| Crystal | Space group | System | Functional | Remark | Effective mass of electrons [m₀] | experiment |
|---|---|---|---|---|---|---|
| rock-salt ZnO | #225 | - | LDA | - | 0.21 | ZnO (phase not stated): electron mass 0.27 m_e (4 K) |
| InAlN$_{2}$ | #166 | - | LDA (VWN) | - | 0.33 | - |
| ScInN2 | P4/mmm | at 12 GPa | SCAN | doubtful | 0.37 | - |
| InP | - | +2.4% uniaxial strain along [110], other dimensions held | PBEsol | - | 0.04 | unstrained InP (F-43m): electron mass 0.08 m_e (300 K) |
| zinc-blende GaP | F-43m | -1.5% biaxial strain in the (001) plane | PBEsol | - | 0.31 | unstrained GaP (F-43m): electron mass 0.254 m_e |
| γ-CuI | F-43m | - | GFN1-xTB (tight binding) | - | 0.16 | electron mass 0.3 m_e (from emission band temperature shift, exciton-electron collision emission) |
| CaF2 | Fm-3m | -3% biaxial strain in the (001) plane, other dimensions held | r2SCAN+rVV10 | - | 0.57 | - |
| MgZnO2 | P4/mmm | +4.5% shear strain between [001] and [100] | PBE | - | 0.24 | - |
| cubic BP | - | +3.38% shear strain between [110] and [001] | r2SCAN+D4 | - | 0.32 | unstrained BP (zincblende, F-43m): electron mass 0.67 m_e (300 K) |
| SrGaSnH | P3m1 | - | PBE | doubtful | 0.03 | - |
| rhombohedral ScCuO$_{2}$ | - | +3% biaxial strain in the (10-10) plane | LDA | - | 0.71 | - |
| TlCl | #225 | - | r2SCAN | - | 0.35 | TlCl (Pm-3m): electron mass 0.56 m_e (polaron mass, low temperature, cyclotron resonance) |
| ScCuS$_{2}$ | #156 | +1.6% uniaxial strain along [0001] | PBEsol | - | 0.65 | - |
| 2H-ZnS | - | -2% uniaxial strain along [0001] | r2SCAN | - | 0.20 | unstrained ZnS (P63mc): electron mass 0.28 m_e (experimental value quoted from Madelung's 1992 compilation) |
| akimotoite (MgSiO$_{3}$) | - | at 9 GPa | BLYP | - | 0.41 | - |
| B1 BaTe | - | -2% biaxial strain in the (001) plane | WC | doubtful | 0.32 | - |
| AlAs | - | -1% uniaxial strain along [001] | LDA | doubtful: the result may have an error that comes from the set-up or the analysis | 0.33 | unstrained AlAs (F-43m): electron mass 0.71 m_e (low temperature) |
| CdTe | - | +2.4% biaxial strain in the (001) plane | PW91 | - | 0.06 | unstrained CdTe (F-43m): electron mass 0.11 m_e (298 K) |
| hexagonal Li3Sb | P63/mmc | - | BLYP+D3(BJ) | - | 0.28 | - |
| Na3As-type Li$_{3}$P | - | - | PBEsol+SOC | - | 0.29 | - |
| Al$_{2}$PAs | #115 | +2% biaxial strain in the (001) plane | PBE | doubtful | 0.29 | - |
| cristobalite-type BAsO$_{4}$ | #82 | - | LDA | - | 0.66 | - |
| SiC | #156 | at 5 GPa | PBE | - | 0.35 | SiC (phase not stated) at ambient pressure: electron mass 0.6 m_e |
| Rb$_{2}$SiF$_{6}$ | #225 | on the lattice of K2SiF6 | r2SCAN | - | 0.52 | - |